Calculated properties

hexagonal gallium(III) nitride by DFT-LDA -> stiffness matrix element C33 402.4 GPa, stiffness matrix element C44 94.62 GPa, VRH Poisson's ratio 0.264, Vickers hardness predicted by an empirical model 16.82 GPa, polycrystalline P-wave velocity 7.487 km s⁻¹, isotropic aggregate VS 4.240 km s⁻¹ [expt.: C33 = 389.9 GPa (wurtzite, single crystal, 303 K, resonant ultrasound spectroscopy with laser-Doppler interferometry), C44 = 105 GPa (wurtzite, single crystal, bulk), Poisson's ratio = 0.183 (298 K), microindentation hardness = 10.2 GPa (wurtzite), longitudinal speed of sound = 7.8 km/s (from the single-crystal elastic constants), transverse speed of sound = 4.444 km/s (single crystal, average of measured single-crystal elastic constants)]
CdCu3O4 (space group P3m1) by r2SCAN+D3(BJ)-ATM -> magnetization M 0.36 μ_B/atom
ZnCdSSe (space group Cm), under biaxial strain of -1.5% in the (010) plane by Stillinger-Weber (force field) -> E_strain 4.419 meV atom⁻¹, ⟨σ∥⟩ (tension positive) -2.005 GPa
GaBi2SbTe6, free-standing 2D crystal by HSE06 hybrid DFT -> CBM depth below vacuum 4.65 eV
Pb2SSe (space group R-3m), under uniaxial strain of +1.5% in the [0001] direction by DFT (PBE) -> average volume per atom 28.6 Å³/atom
Zn3HgS4 (space group Pm), pressurized to 1.5 GPa by PBE+D3 -> average volume per atom 20.8 Å³/atom
Sn2ZrSTe4Se, free-standing 2D crystal by DFT (PBEsol) -> work function Φ 5.26 eV
Al3Ga2CuO8 (space group P1) by DFT (PBE) -> electron band mass 0.62 m_0
PdTiSi4 (space group R-3m) by DFT (PBEsol) -> electronic density of states near the Fermi level (within about 0.2 eV) 0.304 states/eV per atom
GaB3As2Sb2 (space group P3m1), -0.8% uniaxial strain along [0001] by DFT (PBEsol) -> electronic density of states near the Fermi level (within about 0.2 eV) 0.058 states/eV per atom, E_strain 0.910 meV atom⁻¹, longitudinal stress in uniaxial tension (+) or compression (−) -2.027 GPa
NaLiAs2F12 (space group R-3m) by rSCAN (remark: doubtful: it includes the strain energy of another functional's geometry) -> E_form -2.57 eV per atom
MoW (space group P2/m), under biaxial strain of +3% in the (001) plane by DFT (PBEsol) -> longest Mo bond length in the first coordination shell 2.805 angstrom, strain along the (001) plane normal -2.456 %
Ge3Cl8 (space group P21/c) by rSCAN (remark: doubtful: it includes the strain energy of another functional's geometry) -> E_form -0.83 eV per atom
HfWN2 (space group P-6m2) by vdW-DF-cx -> minimum optical phonon frequency ω_min at the Γ point (imaginary modes negative) 103.1 cm⁻¹
Zn3MgS3Se (space group R3m) by mBJ -> directionally averaged hole effective mass (harmonic mean) 0.561 m_0
Ag2K2SeTe (space group P4mm), under uniaxial strain of +2.4% in the [001] direction by PET-OMat-S+D3(BJ) (machine-learned potential) (remark: without LO-TO splitting) -> maximum zone-center phonon frequency (no LO-TO splitting) 147 cm⁻¹
lead metastannate (PbSnO3) (space group P4mm) by MS2 -> E_form -1.60 eV per atom
B2NP (space group P3m1) by RPBE (remark: doubtful: it includes the strain energy of another functional's geometry) -> E_form -0.13 eV per atom
Sn3Si (space group P3m1), under biaxial strain of -1% in the (0001) plane by HSE03 (remark: doubtful: the step to a band edge, which was taken from another method's bands, may not hold here) -> computed smallest direct gap 0.297 eV
V3La2K2O10 (space group I4/mmm) by CHGNet 0.3.0 (machine-learned potential) -> stiffness matrix element C44 17.87 GPa, VRH Poisson's ratio 0.325, polycrystalline P-wave velocity 4.671 km s⁻¹, isotropic aggregate VS 2.376 km s⁻¹, ΘD (elastic) 334.4 K
scandium(III) telluride (Sc2Te3) (space group R-3m) by SevenNet-l3i5+D3(BJ) (machine-learned potential) -> bulk modulus B 28 GPa
bixbyite indium sesquioxide by LDA (VWN) -> computed smallest direct gap 0.801 eV [expt.: band gap = 2.93 eV (bixbyite)]
AgNaH2O2 (space group Pma2), under biaxial strain of +2.4% in the (010) plane by DFT (PBEsol) -> longest O bond length in the first coordination shell 0.988 angstrom, strain along the (010) plane normal -1.772 %
Sr2SeSO2 (space group Cc), under biaxial strain of +1% in the (001) plane by HSE06@PBE -> computed smallest direct gap 2.400 eV